According to HISS, wurtzite AsGa (+4.5% shear deformation between [0001] and [11-20]) (remark: without LO-TO splitting) has a top zone-centre optical mode of 280 1/cm. Experimentally, AsGa (P63mc) has a highest zone-centre phonon of 267 cm⁻¹ (nanostructure, Raman scattering at room temperature). At the r²SCAN level, V2Zn5Fe in C222 (on the lattice of V2AlZn5) (remark: without LO-TO splitting) shows a top zone-centre optical mode of 252 1/cm. According to PBEsol, HfNZr$_2$ in Immm (remark: without LO-TO splitting) has a top zone-centre optical mode of 569 1/cm. At the PBEsol level, HfZn$_3$Zr$_4$ in P4/mmm (remark: without LO-TO splitting) shows a top zone-centre optical mode of 192 1/cm. At the HISS level, Pb4Zr3O10 in I4/mmm (on the lattice of Ba4Zr3O10) (remark: without LO-TO splitting) shows a top zone-centre optical mode of 678 1/cm. At the PET-OMat-S (machine-learned potential) level, AgCdScSe$_3$ in Cm (remark: without LO-TO splitting) shows a top zone-centre optical mode of 277 1/cm. According to PBEsol, GeIrPdSi in Cmmm (remark: without LO-TO splitting) has a top zone-centre optical mode of 449 1/cm. According to r²SCAN, C$_2$Ge$_5$Sn in R3m (remark: without LO-TO splitting) has a top zone-centre optical mode of 860 1/cm.